Simulation summary

Rb4H2O2BrCl (Pm, #6) by r2SCAN meta-GGA → volume 25 Å³ per atom
Pt3Cd (Pm-3m), +1.6% biaxial strain in the (001) plane by GAM → volume 17 Å³ per atom
LaNaOTe (P4/nmm) by r2SCAN meta-GGA → volume 24 Å³ per atom
BaAg2HfSe4 (I222, #23) by AM05 → volume 27 Å³ per atom
Zr6Al2GaC3 (C2/m, #12), (001)-plane biaxial strain: -3% by r2SCAN meta-GGA → volume 16 Å³ per atom
HfMoSi (Fmmm) by vdW-DF3-opt2 → volume 16 Å³ per atom
ordered GaP0.5As0.25Sb0.25 (P3m1, #156), uniaxial strain ∥ [1-100]: +2% by SG4 → volume 23 Å³ per atom
CuCdAlTe3 (Cm, #8) by GAM → volume 33 Å³ per atom
silver orthothiophosphate (Ag3PS4) (Pmn21, #31) by r2SCAN meta-GGA → volume 21 Å³ per atom [measured: volume = 21.32 Å³/atom (diffraction)]
MoN2F4 (P-1, #2), uniaxial strain ∥ [100]: -1.6% by rVV10 → volume 16 Å³ per atom
Li2MgPbSe3S (P1) by TPSS → volume 26 Å³ per atom
CuAgCdSnS4 (I-4, #82) by GAM → volume 25 Å³ per atom
Mo2WRu3Ni6 (C2/m, #12), (001)-plane biaxial strain: -3.6% by r2SCAN+SOC → volume 12 Å³ per atom
CaSnN2 (I-42d, #122) by r2SCAN meta-GGA → volume 16 Å³ per atom
MgPt2 (P-62m) by r2SCAN meta-GGA → volume 15 Å³ per atom
CsRbLi2TiSe4 (P2) by GGA-PBEsol → volume 29 Å³ per atom